According to DFT (PBEsol), Tl2ZrF6 (space group No. 164) ((0001) biaxial strain, ε = +2%) has an energy relative to the unstrained cell of 1.906 meV/atom and a mean in-plane stress, positive in tension of 0.866 GPa.
According to sX-LDA, BiSbSe2Te (space group No. 11) (under an applied pressure of 3 GPa) has a volume of 26.8 Å³/atom.
At the PET-OMat-S (machine-learned potential) level, Ir2CoAl3 (space group No. 123) shows an elastic constant C44 of 126.2 GPa, a Poisson's ratio (Hill average) of 0.264, a longitudinal speed of sound in a polycrystal of 5.724 km/s, a transverse speed of sound in a polycrystal of 3.241 km/s and an elastic Debye temperature of 456.0 K.
According to r2SCAN-L, Ni2Al (space group No. 36) (under an applied pressure of 10 GPa) has a volume of 11.2 Å³/atom.
According to HSE06 hybrid DFT, GaAlB2P4 (space group No. 6) (-2.4% (100) biaxial strain, out-of-plane dimension fixed) has a mean distance to the nearest neighbour of 2.042 Å, a shortest distance from P to its first shell of neighbours of 1.933 Å and a longest distance from P to its first shell of neighbours of 2.306 Å.
According to HSE06 hybrid DFT, Rb2LiAlF6 (space group No. 164) ((11-20) biaxial strain, ε = -1%) has a strain normal to the (11-20) plane of 0.437 %.
At the MACE-MPA-0+D3(BJ) (machine-learned potential) level, BaB2HfO6 (space group No. 148) (uniaxially strained by +2% along [11-20]) (remark: without LO-TO splitting) shows a top optical phonon of 1198 cm-1.
According to HSE06 hybrid DFT, antiperovskite Mn3ZnN (space group No. 221) has a net moment of 2.24 μB/atom.
At the vdW-DF3-opt2 level, Ge3STe5 (space group No. 156) (using the Zr3STe5 cell parameters) shows a density of states within about 0.2 eV of the Fermi level of 0.698 states/eV per atom.
According to MACE-MPA-0 (machine-learned potential), Ca2CoPtN2 (space group Pmmm) has a highest zone-centre vibration of the computed cell of 863.7 cm⁻¹.
According to r2SCAN meta-GGA, LaAuCdSb2 (space group No. 156) (using the LaAuZnSb2 cell parameters) has a mean distance to the nearest neighbour of 2.821 Å and a mean distance from the Cd site to its 4 nearest neighbours of 2.803 Å.
At the DFT (PBEsol) level, ordered Cs0.25Li0.75Br (space group No. 221) (remark: doubtful) shows a hole mass (harmonic mean over directions) of 0.730 m_e.
According to MS0, MoPbO2 (space group No. 12) has a calculated band gap of 0.00 eV.
At the DFT (PBEsol) level, Au3SbSe4 (space group No. 121) (remark: without LO-TO splitting) shows a top optical phonon of 178 cm-1.
At the HSE12 level, K3Au2Br (space group No. 123) shows a calculated band gap of 0.41 eV.
Experiment gives unstrained Zn2SiO4 (R-3) a static permittivity of 6.6 (polycrystal, millimetre-wave dielectric measurement). According to DFT (PBEsol), Zn2SiO4-III (space group Pnma) (+1% biaxial strain in the (010) plane) has a static permittivity of 6.8.
According to PET-OMAD-S (machine-learned potential), La4N2Te3 (space group No. 15) (using the La4N2Se3 cell parameters) has a lowest optical phonon at the zone centre (negative if imaginary) of 44.48 cm⁻¹.
At the r2SCAN+D3(BJ) level, ZrMoS4 (space group No. 6) ((001) biaxial strain, ε = +3%) shows a density of states within about 0.2 eV of the Fermi level of 0.620 states/eV per atom, an energy relative to the unstrained cell of 23.36 meV/atom and a mean in-plane stress, positive in tension of 6.012 GPa.
At the WC level, Ti2InC MAX phase shows a density of states within about 0.2 eV of the Fermi level of 0.317 states/eV per atom.
According to PET-MAD-S 1.6 (machine-learned potential), L12 Pt3Cd ((001) biaxial strain, ε = +1.6%) has an energy relative to the unstrained cell of 3.516 meV/atom and a mean in-plane stress, positive in tension of 2.122 GPa.
At the r2SCAN meta-GGA level, ordered Sn0.8Ge0.2Se (space group No. 79) shows a mean electron mass of 0.19 m_e.
At the r2SCAN meta-GGA level, Al5P2As2Sb (space group No. 119) (remark: without LO-TO splitting) shows a top optical phonon of 440 cm-1.
At the DFT-LDA level, SrCaMgSe3 (space group No. 15) shows a calculated band gap of 2.05 eV.
At the N12 level, SnGeSi2O8 (space group No. 10) shows a hole mass (harmonic mean over directions) of 1.427 m_e.
According to HSE06 hybrid DFT, ordered Sn0.5Ge0.25Si0.25 (space group No. 156) ((11-20) biaxial strain, ε = -0.75%) has a density of states within about 0.2 eV of the Fermi level of 0.140 states/eV per atom.
Experiment gives TiIr3 (Pm-3m) a volume of 14.36 Å³/atom (diffraction). At the DFT-LDA level, L12 TiIr3 shows a volume of 13.8 Å³/atom.
When NaCl (Fm-3m) is measured, the volume is 22.42 Å³/atom (295 K, diffraction). At the r2SCAN meta-GGA level, NaCl shows a volume of 21.7 Å³/atom.
At the DFT (PBEsol) level, FrBrCl (space group No. 12) (under an applied pressure of 1 GPa) shows a lowest optical phonon at the zone centre (negative if imaginary) of 18.56 cm⁻¹, a mean electronic relative permittivity of 3.662 and a long-wavelength refractive index (mean over directions) of 1.914.
At the HSE06 hybrid DFT level, half-Heusler ZrRuTe shows a volume of 20.4 Å³/atom.
According to HISS, Si4S7O (space group No. 1) has a calculated band gap of 4.19 eV.
At the DFT (PBEsol) level, Tl2SnZn2Te4 (space group No. 12) shows a bulk modulus of 28 GPa.
According to r2SCAN+SOC, CsBiIn2Br6 (space group No. 146) has a mean electron mass of 1.57 m_e.